DFT results

DFT-r2SCAN predicts that Heusler Ni2NbAl has a magnetic moment per atom of 0.0 μB/atom.

DFT-HSE06 gives tetragonal NaYTe4O10 [P4_2/nbc] a formation enthalpy of -1.6 eV atom⁻¹.

DFT-PBE gives NiPS3 [C2/m] an a of 5.829 angstrom, a cell length b of 10.092 angstrom, a unit cell dimension c of 7.611 angstrom and an angle β between lattice vectors a and c of 105.78 degrees. When NiPS3 (C2/m) is measured, a = 5.816, b = 10.074, c = 6.621 Å (monoclinic layered, single crystal, 293 K, single-crystal XRD, on the paper's own axes).

LAK predicts that BaV2O6·H2O [P212121] has an a of 7.438 angstrom, a cell length b of 9.037 angstrom and a unit cell dimension c of 9.784 angstrom.

r²SCAN, Reuss's bound, as under hydrostatic pressure gives orthorhombic CuSe3Br [Pmna] a compression modulus of 16 GPa.

r²SCAN0 predicts that monoclinic Rb4Ge(P2S6)2 [C2/c] (structure from r2SCAN with the rVV10 vdW correction) has a theoretical band gap of 4.1 eV. In experiments on Rb4Ge(P2S6)2 (monoclinic), the band gap is 3.0 eV.

MS2 predicts that tetragonal CCoTS [I-42m] (remark: without LO-TO splitting) has an ω_max(Γ) of 339 1/cm.

DFT-PBEsol gives carlinite (thallous sulfide) an a of 12.138 angstrom and a unit cell dimension c of 17.950 angstrom. When it is measured, a = 12.2, c = 18.17 Å (distorted anti-CdI2 type).

BLYP predicts that rhombohedral nickel subsulphide [R32] has a local spin moment on Ni of 0.00 μB.

PBE+U gives NaCrSi2O6 [C2/c] a C33 of 271 GPa, a C44 of 67.0 GPa and a C66 of 90.2 GPa.

LAK gives Pt2B [P63/mmc] a volume of 13 Å³ per atom.

DFT (LDA) gives NdAlGe [I41md] a v_L of 5.19 km s⁻¹, a shear sound velocity of 3.10 km s⁻¹ and a Debye characteristic temperature of 369 K.

HSE06+D3 predicts that cubic thallous chloride [Pm-3m] (remark: D3 may have made this false) has a zone-centre transverse optical phonon frequency of 55.7 1/cm. When it is measured, the zone-centre TO phonon is 63.7 cm⁻¹ (CsCl type).

DFT-PBE predicts that rhombohedral chromium trifluoride [R-3c] has an a of 5.115 angstrom and a unit cell dimension c of 13.301 angstrom. As measured, it has a = 4.98, c = 13.22 Å (trigonal).

HSE06+D3 predicts that tetragonal Ba2TbNbO6 [I4/m] has an a of 5.904 angstrom and a unit cell dimension c of 8.436 angstrom. Experiment gives it a = 5.984, c = 8.482 Å (diffraction).

revTPSS predicts that monoclinic trisodium hexafluoroaluminate [P2_1/c] has an a of 5.444 angstrom, a cell length b of 5.651 angstrom, a unit cell dimension c of 9.531 angstrom and an angle β between lattice vectors a and c of 124.73 degrees. In the lab, it shows a = 5.392, b = 5.601, c = 7.756 Å (monoclinic alpha phase, powder, 5 K, P21/n setting, neutron diffraction, on the paper's own axes).

optB88-vdW gives tetragonal PdPb2 [I4/mcm] a v_L of 2.75 km s⁻¹, a shear sound velocity of 1.17 km s⁻¹ and a Debye characteristic temperature of 135 K. Measurements on PdPb2 (I4/mcm) find a Debye temperature of 152 K (calorimetric, low-temperature specific heat).

r²SCAN with independent particles and HSE06's gap, where absorption reaches 1 per μm predicts that tetragonal gadolinium cuprate [I4/mmm] (structure from r2SCAN relaxation) (remark: by direct transitions alone, 0.83 eV above the indirect gap) has a theoretical optical energy gap of 3.31 eV. In the lab, Gd2CuO4 (I4/mmm) shows an optical gap of 1.36 eV.

r²SCAN0 predicts that orthorhombic lithium perchlorate [Pnma] has a theoretical band gap of 9.9 eV.

HSEsol gives orthorhombic cesium lead tribromide a formation enthalpy of -1.4 eV atom⁻¹.

BEEF-vdW gives smithsonite (zinc carbonate) a formation enthalpy of -1.4 eV atom⁻¹. As measured, it has a formation enthalpy of -817 kJ/mol (smithsonite, 298.15 K).

RPBE predicts that monoclinic zinc tungstate (remark: it relaxed far from the starting structure) has a compression modulus of 27 GPa. In the lab, it shows a bulk modulus of 145 GPa (wolframite).

revPBE+D3 predicts that cubic boron nitride [F-43m] has a compression modulus of 382 GPa. In the lab, it shows a bulk modulus of 370 GPa (cubic).

PBE+D3 predicts that double perovskite strontium yttrium tantalate has a theoretical minimum vertical gap between the valence and conduction bands of 3.98 eV. As measured, it has an optical gap of 4.7 eV (at room temperature, from the onset of optical absorption).

DFT-r2SCAN predicts that tetragonal magnesium fluoride (r2SCAN-D4 optimized structure) has an electronic contribution to the dielectric constant of 1.95. Experiment gives MgF2 (P42/mnm) an electronic permittivity of 1.9 (rutile).

PBE+D3 predicts that YAG (yttrium aluminum garnet) has a C33 of 315 GPa, a C44 of 107 GPa and a C66 of 107 GPa. Experiment gives it a C44 of 115 GPa (ultrasonic velocities).

PET-OMATPES (a learned potential that was trained on r²SCAN), at its own relaxed structure and not DFT's predicts that half-Heusler zirconium nickel tin has a formation enthalpy of -0.8 eV atom⁻¹.

vdW-DF3-opt2 predicts that tetragonal ruthenium oxide [P4_2/mnm] (remark: without LO-TO splitting) has an ω_max(Γ) of 705 1/cm. In experiments on it, the highest zone-centre phonon is 716 cm⁻¹ (rutile, single crystal, B2g, highest of Raman-active modes only, Raman scattering).

revTPSS predicts that cubic potassium iodide [Fm-3m] has a volume of 46 Å³ per atom. In experiments on KI (Fm-3m), the volume is 43.78 Å³/atom (diffraction).

PBE0 gives pyrochlore yttrium dititanate a theoretical band gap of 5.3 eV.

rev-vdW-DF2 gives monoclinic GdCd4O(BO3)3 [Cm] an a of 7.953 angstrom, a cell length b of 15.764 angstrom, a unit cell dimension c of 3.537 angstrom and an angle β between lattice vectors a and c of 99.91 degrees.

SCAN predicts that orthorhombic rhodium sesquisulfide [Pbcn] has a theoretical minimum vertical gap between the valence and conduction bands of 0.61 eV. In the lab, Rh2S3 (Pbcn) shows a band gap of 0.8 eV (orthorhombic, thermal gap).